GGA-PBE run on InBN2 in P-4m2, +1% equibiaxial strain in (001) finished: calculated E_gap = 0.7 eV
GGA-PBEsol run on BaGaSiH in Cm finished: cell length a = 7.356 Å, b lattice parameter = 4.250 Å, c-axis lattice parameter = 5.090 Å, density = 4.929 g cm⁻³
HSE06@PBE run on LiHF2 (lithium hydrogen fluoride) in I4/mcm finished: calculated direct gap E_g,dir = 10.35 eV
rigid-ion Morse (force field) run on MgZn2O3 in I-4m2, uniaxial strain ∥ [001]: +3% finished: average volume per atom = 12 A^3/atom
GGA-PBEsol run on AlBP2 in P3m1, +1% equibiaxial strain in (11-20) finished: VRH shear modulus G = 71.45 GPa, aggregate Young's modulus Y (VRH) = 173.6 GPa, E_strained − E_unstrained = 2.650 meV atom⁻¹, average in-plane stress (σ_xx + σ_yy)/2 (tensile > 0) = 2.680 GPa, Poisson's ratio (Hill) = 0.215
GLLB-SC run on antifluorite Li2Te in Fm-3m, +1.2% uniaxial strain along [111] finished: hole eff. mass (directional harmonic avg.) = 0.529 mₑ
GGA-PBEsol run on delta′-LiAl3 in Pm-3m finished: second-order elastic constant C44 = 42.08 GPa, Poisson's ratio (Hill) = 0.233, longitudinal sound velocity v_l (polycrystalline) = 7.409 km/s, isotropic aggregate V_S = 4.373 km/s, Debye temperature Θ_D from the average sound velocity = 572.8 K
PET-MAD-S 1.6 (machine-learned potential) run on InW3 in Fm-3m finished: bulk elastic modulus = 244 GPa
GGA-PBEsol run on half-Heusler lithium zinc arsenide finished: bulk elastic modulus = 60 GPa
GGA-PBEsol run on D022 niobium trialuminide, uniaxially strained by +2% along [110], zero transverse strain finished: min. optical phonon freq. at Γ (imag. as negative) = 169.9 cm^-1
r²SCAN run on TiSiN in I-4m2 finished: formation energy per atom = -0.6 eV atom⁻¹
r²SCAN run on TaIr2Al in P4/mmm finished: second-order elastic constant C13 = 186.8 GPa, second-order elastic constant C33 = 440.9 GPa, second-order elastic constant C44 = 162.1 GPa, Poisson's ratio (Hill) = 0.275, longitudinal sound velocity v_l (polycrystalline) = 5.268 km/s, isotropic aggregate V_S = 2.933 km/s
GGA-PBEsol run on TiTaAl2 in I4/mmm finished: second-order elastic constant C13 = 106.3 GPa, second-order elastic constant C33 = 210.8 GPa, second-order elastic constant C44 = 127.1 GPa, Drude plasma energy ħω_p averaged over directions = 4.987 eV, in-plane Drude plasma frequency = 4.906 eV, free-carrier plasma energy in the c direction = 5.145 eV
GW (G0W0@PBE) run on cubic zinc telluride finished: calculated direct gap E_g,dir = 2.260 eV [experiment: band gap 2.26 eV (298 K)]
PW91 run on D022 vanadium trialuminide finished: mean density of states in a window of roughly ±0.2 eV centred on E_F = 0.196 states/eV per atom, avg. Fermi velocity v_F = 2.145 10⁵ m/s
DFT-LDA run on Ga2InN3 in I-4m2 finished: average volume per atom = 12 A^3/atom
r²SCAN run on 2H-SiC in P63mc, started as wurtzite finished: energy difference ΔE with respect to the zincblende phase = 4.07 meV atom⁻¹
DFT-LDA run on ZrPtGe in F-43m finished: hole eff. mass (directional harmonic avg.) = 0.395 mₑ, VRH shear modulus G = 66.92 GPa, aggregate Young's modulus Y (VRH) = 177.3 GPa, second-order elastic constant C11 = 235.2 GPa, second-order elastic constant C12 = 135.0 GPa
MACE-MPA-0 (machine-learned potential) run on BeZnS2 in P-4m2, uniaxial strain ∥ [001]: -1.2% finished: average volume per atom = 17 A^3/atom
GGA-PBEsol run on alpha-ThSi2-type lanthanum disilicide, using the SrSi2 cell parameters finished: room-temperature resistivity = 24 μΩ·cm [experiment: unstrained LaSi2 (I41/amd): resistivity 236 μΩ cm (293 K)]
GGA-PBEsol run on 2H-silver indium oxide (remark: without LO-TO splitting) finished: highest phonon wavenumber at q = 0 (without LO–TO splitting) = 640 cm^-1 [experiment: AgInO2 (3-layer polytype, R-3m): highest zone-centre phonon 614 cm⁻¹ (powder, Raman)]
SevenNet-0 (machine-learned potential) run on HfTiCN in P4/mmm finished: bulk elastic modulus = 271 GPa
DFT-LDA run on BeTiSi in P63/mmc finished: mean density of states in a window of roughly ±0.2 eV centred on E_F = 0.270 states/eV per atom, VRH shear modulus G = 114.3 GPa, aggregate Young's modulus Y (VRH) = 274.1 GPa, second-order elastic constant C11 = 331.9 GPa, second-order elastic constant C12 = 77.18 GPa, second-order elastic constant C13 = 96.26 GPa
HSE06@PBE run on T2-MgAl2C2, uniaxial strain ∥ [11-20]: -1% finished: calculated E_gap = 2.5 eV
GGA-PBEsol run on In2AlPSb2 in I-4m2 finished: bulk elastic modulus = 53 GPa
GGA-PBEsol run on antiperovskite Sc3SnC finished: highest zone-center phonon frequency of the computed cell = 533.0 cm^-1, Poisson's ratio (Hill) = 0.184, longitudinal sound velocity v_l (polycrystalline) = 6.801 km/s, isotropic aggregate V_S = 4.233 km/s, Debye temperature Θ_D from the average sound velocity = 529.7 K
GGA-PBEsol run on ordered Sr1.5Ca0.5ZnN2 in Amm2 finished: electron band mass = 0.34 mₑ
GGA-PBEsol run on LiF (lithium fluoride) in Fm-3m finished: VRH shear modulus G = 53.79 GPa, aggregate Young's modulus Y (VRH) = 130.1 GPa, second-order elastic constant C11 = 133.0 GPa, second-order elastic constant C12 = 45.45 GPa, second-order elastic constant C44 = 61.75 GPa [experiment: shear modulus 45.8 GPa (300 K, sqrt(C44(C11-C12)/2) from single-crystal constants), Young's modulus 113 GPa (polycrystal, 298 K), C11 117.7 GPa (adiabatic), C12 42 GPa (rock-salt, single crystal, 293 K), C44 63.64 GPa (NaCl type, single crystal, 298 K)]
GGA-PBE run on CuMgAs in P4/nmm finished: mean density of states in a window of roughly ±0.2 eV centred on E_F = 0.345 states/eV per atom
GGA-PBEsol run on lime (calcia), +1.2% equibiaxial strain in (001) finished: average volume per atom = 14 A^3/atom [experiment: unstrained CaO (Fm-3m): volume 13.94 Å³/atom (298 K, diffraction)]
BLYP run on NaSbF6 in Fm-3m finished: electron band mass = 0.85 mₑ
PET-OMat-S (machine-learned potential) run on Au2AgSn in P-6m2 finished: formation energy per atom = -0.1 eV atom⁻¹